Calculations on Sr3Ag2Zn (P2/m) with rev-vdW-DF2 yield a density of states within about 0.4 eV of the Fermi level of 0.760 states/eV per atom. Calculations on CsBrF6 (R-3m) (+0.75% biaxial strain in the (11-20) plane) with HISS+SOC yield a volume of 20 Å³/atom. Measurements on unstrained CsBrF6 (R-3) find a volume of 17.48 Å³/atom (diffraction). Calculations on WMoRu2 (I4/mmm) with LDA (VWN)+SOC yield a calculated band gap of 0.0 eV. With HSE06, we obtain for BaSrAu4 (Immm) a formation energy of -0.7 eV/atom. Calculations on TlSiS3 (P-31m) (+1.5% biaxial strain in the (0001) plane, other dimensions held) with PET-OMAD-S+D3(BJ) (machine-learned potential) (remark: without LO-TO splitting) yield a highest zone-center phonon of 532 cm-1. Calculations on CsBrF2 (P63/mmc) with BLYP (remark: doubtful: it relaxed to a cell whose proportions differ from the given one's by over 8%) yield a hole mass (harmonic mean over directions) of 4.149 m_e, a shear modulus (Hill average) of 1.71 GPa, a Young's modulus (Hill average) of 4.89 GPa, an elastic constant C11 of 16.38 GPa and an elastic constant C12 of 10.11 GPa. Calculations on IrNiSi4 (R-3m) with r2SCAN yield a lattice constant a of 3.911 Å, a lattice constant c of 19.25 Å, a density of 7.097 g/cm³ and a mean distance to the nearest neighbour of 2.362 Å. Calculations on V2Al (Cmcm) (+2% biaxial strain in the (010) plane) with HSE06 yield a calculated band gap of 0.0 eV. With PBEsol, we obtain for RhCu2Al4 (R-3m) a formation energy of -0.4 eV/atom. With r2SCAN, we obtain for RbCdSbBr3Cl3 (P1) (-0.8% uniaxial strain along [100]) an energy relative to the unstrained cell of 0.082 meV/atom and a uniaxial stress, positive in tension of -0.102 GPa. Calculations on vacancy-ordered double perovskite Rb2PdCl6 (Fm-3m) with r2SCAN yield a lattice constant a of 9.941 Å, a density of 3.314 g/cm³ and a mean distance to the nearest neighbour of 2.595 Å. Experimentally, it has a = 9.87 Å (cubic). Calculations on HfPbSe3Te (P3m1) (+0.8% biaxial strain in the (0001) plane) with SCAN+rVV10 yield a density of states within about 0.2 eV of the Fermi level of 0.184 states/eV per atom. With PBEsol, we obtain for La4N2S3 (C2/c) (+1.5% uniaxial strain along [010]) a volume of 23 Å³/atom. Calculations on InAlPAs (Pmm2) (+1.5% uniaxial strain along [001], other dimensions held) with r2SCAN yield a lowest optical phonon at the zone centre (negative if imaginary) of 51.17 cm⁻¹. Calculations on Ag5Sn (C2) with PBEsol yield a longitudinal speed of sound in a polycrystal of 3.743 km/s, a transverse speed of sound in a polycrystal of 1.640 km/s and an elastic Debye temperature of 212.0 K. Calculations on Sc4AlN5 (I4/m) with r2SCAN (remark: doubtful) yield an electron effective mass of 0.30 m_e.